compound & symmetry & system & method & result & experiment \\
\hline
Sc$_2$SSe$_2$ & R3m & - & r2SCAN+D3(BJ) & V/N 23.1 A^3/atom & - \\
ordered ZnS$_{0.6}$Se$_{0.4}$ & R3m & - & vdW-DF2 & theoretical electronic band gap 1.03 eV & - \\
InGaP2 & P3m1 & -3% biaxial strain in the (0001) plane & PET-OMAD-S (machine-learned potential) & V/N 21.7 A^3/atom & - \\
MoAs2 & C2/m & +1.2% biaxial strain in the (001) plane & r2SCAN & unit-cell edge length a 9.180 Å; lattice constant b 3.366 Å; c 7.713 Å; volumetric mass density 7.884 g/cm^3; average nearest-neighbor distance 2.565 Å; distance from arsenic to the closest atom in its first coordination shell 2.470 Å & MoAs2 (monoclinic OsGe2-type, C2/m): a = 9.062, b = 3.296, c = 7.715 Å (C12/m1 setting, powder XRD, on the paper's own axes) \\